DFT results

We ran EAM (force field) on AgCuAl2 in R3m (remark: doubtful: it relaxed to a cell whose proportions differ from the given one's by over 8%) and found that its Voigt–Reuss–Hill shear modulus is 35.37 GPa, its VRH-averaged elastic modulus E is 95.83 GPa, its elastic stiffness constant C11 is 166.3 GPa, its elastic stiffness constant C12 is 88.50 GPa, its elastic stiffness constant C13 is 78.59 GPa and its elastic stiffness constant C33 is 166.2 GPa.
In experiments on MnTe (F-43m), the Young's modulus is 34 GPa (film, nanoindentation on the). When MnTe in No. 225 is calculated with MACE-MPA-0 (machine-learned potential) (remark: not the ground state), the Voigt–Reuss–Hill shear modulus is 25.93 GPa, the VRH-averaged elastic modulus E is 65.30 GPa, the elastic stiffness constant C11 is 91.19 GPa, the elastic stiffness constant C12 is 22.14 GPa, the elastic stiffness constant C44 is 21.39 GPa and the Voigt-Reuss-Hill Poisson ratio ν_VRH is 0.259.
We ran PET-OMAD-S+D3(BJ) (machine-learned potential) on Sc6AlN7 in No. 166 and found that its Voigt–Reuss–Hill shear modulus is 169.7 GPa, its VRH-averaged elastic modulus E is 406.0 GPa, its elastic stiffness constant C11 is 457.0 GPa, its elastic stiffness constant C12 is 110.6 GPa, its elastic stiffness constant C13 is 106.0 GPa and its elastic stiffness constant C33 is 448.0 GPa.
When ordered Si0.5Ge0.5 in No. 44 is calculated with r2SCAN meta-GGA, the Voigt–Reuss–Hill shear modulus is 63.30 GPa, the VRH-averaged elastic modulus E is 152.6 GPa, the Voigt-Reuss-Hill Poisson ratio ν_VRH is 0.205, the theoretical Vickers hardness (H_v, empirical model) is 9.558 GPa and the polycrystalline longitudinal sound velocity is 6.609 km s⁻¹.
We ran MACE-MPA-0 (machine-learned potential) on Ag5CoSn2 in No. 25 and found that its Voigt–Reuss–Hill shear modulus is 20.45 GPa, its VRH-averaged elastic modulus E is 56.24 GPa, its Voigt-Reuss-Hill Poisson ratio ν_VRH is 0.375, its polycrystalline longitudinal sound velocity is 3.288 km s⁻¹, its transverse wave speed c_T in a polycrystalline solid is 1.472 km s⁻¹ and its Debye temperature (elastic) is 187.3 K.
We ran MACE-MPA-0 (machine-learned potential) on BaHgO2 in R-3m and found that its Voigt–Reuss–Hill shear modulus is 8.30 GPa, its VRH-averaged elastic modulus E is 23.61 GPa, its elastic stiffness constant C11 is 62.03 GPa, its elastic stiffness constant C12 is 32.09 GPa, its elastic stiffness constant C13 is 43.91 GPa and its elastic stiffness constant C33 is 127.2 GPa.
We ran PBE+rVV10L on ordered ZnSe0.5Te0.5 in No. 156 and found that its Voigt–Reuss–Hill shear modulus is 23.11 GPa, its VRH-averaged elastic modulus E is 60.29 GPa, its elastic stiffness constant C11 is 83.95 GPa, its elastic stiffness constant C12 is 38.45 GPa and its elastic stiffness constant C13 is 29.25 GPa.
When YNbO4 in No. 44 is calculated with SevenNet-l3i5 (machine-learned potential), the Voigt–Reuss–Hill shear modulus is 17.35 GPa, the VRH-averaged elastic modulus E is 49.06 GPa, the Voigt-Reuss-Hill Poisson ratio ν_VRH is 0.414, the polycrystalline longitudinal sound velocity is 6.260 km s⁻¹, the transverse wave speed c_T in a polycrystalline solid is 2.403 km s⁻¹ and the Debye temperature (elastic) is 286.8 K.
As measured, Al (Fm-3m) has a shear modulus of 25 GPa (approximate) and a Young's modulus of 70 GPa (bulk). When dhcp Al in No. 194 (started as P63/mmc) is calculated with PET-MAD-S 1.6 (machine-learned potential), the Voigt–Reuss–Hill shear modulus is 31.74 GPa, the VRH-averaged elastic modulus E is 84.79 GPa, the elastic stiffness constant C11 is 139.1 GPa, the elastic stiffness constant C12 is 72.27 GPa, the elastic stiffness constant C13 is 54.10 GPa and the elastic stiffness constant C33 is 137.2 GPa.
We ran PET-OMAD-S (machine-learned potential) on RhAg3Sn4 in No. 10 and found that its Voigt–Reuss–Hill shear modulus is 20.19 GPa, its VRH-averaged elastic modulus E is 55.83 GPa, its Voigt-Reuss-Hill Poisson ratio ν_VRH is 0.383, its polycrystalline longitudinal sound velocity is 3.488 km s⁻¹, its transverse wave speed c_T in a polycrystalline solid is 1.520 km s⁻¹ and its Debye temperature (elastic) is 184.0 K.
We ran WC on ordered GaAs0.5Sb0.5 in No. 156 (on the lattice of Al2AsSb) and found that its Voigt–Reuss–Hill shear modulus is 32.36 GPa, its VRH-averaged elastic modulus E is 81.28 GPa, its elastic stiffness constant C11 is 101.7 GPa, its elastic stiffness constant C12 is 37.39 GPa, its elastic stiffness constant C13 is 24.64 GPa and its elastic stiffness constant C33 is 123.0 GPa.
When ordered Ti0.5Zr0.5C in No. 129 is calculated with SevenNet-l3i5 (machine-learned potential), the Voigt–Reuss–Hill shear modulus is 159.5 GPa, the VRH-averaged elastic modulus E is 384.3 GPa, the elastic stiffness constant C11 is 429.4 GPa, the elastic stiffness constant C12 is 134.5 GPa, the elastic stiffness constant C13 is 84.52 GPa and the elastic stiffness constant C33 is 485.9 GPa.
We ran DFT (PBE) on ScCuOS in No. 25 and found that its Voigt–Reuss–Hill shear modulus is 47.29 GPa, its VRH-averaged elastic modulus E is 120.7 GPa, its Voigt-Reuss-Hill Poisson ratio ν_VRH is 0.277, its polycrystalline longitudinal sound velocity is 5.957 km s⁻¹ and its transverse wave speed c_T in a polycrystalline solid is 3.311 km s⁻¹.
When CsLaIrO4 in No. 107 is calculated with SevenNet-l3i5 (machine-learned potential), the Voigt–Reuss–Hill shear modulus is 25.64 GPa, the VRH-averaged elastic modulus E is 71.43 GPa, the elastic stiffness constant C11 is 171.8 GPa, the elastic stiffness constant C12 is 47.37 GPa, the elastic stiffness constant C13 is 86.56 GPa and the elastic stiffness constant C33 is 260.9 GPa.
We ran PET-OMAD-S (machine-learned potential) on ordered Hf0.25Ti0.75Si0.75Ge0.25 in No. 6 and found that its Voigt–Reuss–Hill shear modulus is 87.69 GPa and its VRH-averaged elastic modulus E is 217.9 GPa.
When Y3Sc2InN6 in No. 8 is calculated with PET-OMat-S (machine-learned potential), the Voigt–Reuss–Hill shear modulus is 107.4 GPa and the VRH-averaged elastic modulus E is 264.8 GPa.
We ran PET-MAD-S 1.6 (machine-learned potential) on CaCl2 in No. 225 and found that its Voigt–Reuss–Hill shear modulus is 15.14 GPa, its VRH-averaged elastic modulus E is 40.84 GPa, its elastic stiffness constant C11 is 98.73 GPa, its elastic stiffness constant C12 is 18.00 GPa and its elastic stiffness constant C44 is 6.74 GPa.
When FePd in R-3m is calculated with SevenNet-0 (machine-learned potential), the Voigt–Reuss–Hill shear modulus is 49.53 GPa, the VRH-averaged elastic modulus E is 129.0 GPa, the elastic stiffness constant C11 is 153.8 GPa, the elastic stiffness constant C12 is 40.11 GPa, the elastic stiffness constant C13 is 69.20 GPa and the elastic stiffness constant C33 is 442.0 GPa.
We ran PET-OMat-S (machine-learned potential) on ordered W0.5Mo0.5N in No. 156 and found that its Voigt–Reuss–Hill shear modulus is 205.5 GPa, its VRH-averaged elastic modulus E is 519.7 GPa, its elastic stiffness constant C11 is 618.3 GPa, its elastic stiffness constant C12 is 252.1 GPa, its elastic stiffness constant C13 is 209.7 GPa and its elastic stiffness constant C33 is 737.4 GPa.
When TaTi3Si2Ge2 in No. 47 is calculated with PET-OMAD-S (machine-learned potential), the Voigt–Reuss–Hill shear modulus is 45.25 GPa, the VRH-averaged elastic modulus E is 122.4 GPa, the Voigt-Reuss-Hill Poisson ratio ν_VRH is 0.353, the polycrystalline longitudinal sound velocity is 5.265 km s⁻¹, the transverse wave speed c_T in a polycrystalline solid is 2.511 km s⁻¹ and the Debye temperature (elastic) is 339.3 K.
When Sc2PCl3 in No. 123 is calculated with PET-MAD-S 1.6 (machine-learned potential), the Voigt–Reuss–Hill shear modulus is 42.86 GPa, the VRH-averaged elastic modulus E is 106.1 GPa, the elastic stiffness constant C11 is 151.8 GPa, the elastic stiffness constant C12 is 27.52 GPa, the elastic stiffness constant C13 is 12.15 GPa and the elastic stiffness constant C33 is 201.6 GPa.
When Ca3PbF8 in No. 221 is calculated with SevenNet-0 (machine-learned potential), the Voigt–Reuss–Hill shear modulus is 30.29 GPa, the VRH-averaged elastic modulus E is 79.99 GPa, the elastic stiffness constant C11 is 132.1 GPa, the elastic stiffness constant C12 is 45.19 GPa, the elastic stiffness constant C44 is 23.72 GPa and the Voigt-Reuss-Hill Poisson ratio ν_VRH is 0.320.
When PbCaFe2O6 in P4/mmm is calculated with SevenNet-l3i5 (machine-learned potential), the Voigt–Reuss–Hill shear modulus is 57.29 GPa, the VRH-averaged elastic modulus E is 147.4 GPa, the elastic stiffness constant C11 is 187.4 GPa, the elastic stiffness constant C12 is 73.05 GPa, the elastic stiffness constant C13 is 81.72 GPa and the elastic stiffness constant C33 is 187.3 GPa.
When Mg2Cd4S3Se3 in No. 156 is calculated with PET-MAD-S 1.6 (machine-learned potential), the Voigt–Reuss–Hill shear modulus is 16.48 GPa, the VRH-averaged elastic modulus E is 44.87 GPa, the elastic stiffness constant C11 is 77.31 GPa, the elastic stiffness constant C12 is 45.91 GPa, the elastic stiffness constant C13 is 38.35 GPa and the elastic stiffness constant C33 is 85.84 GPa.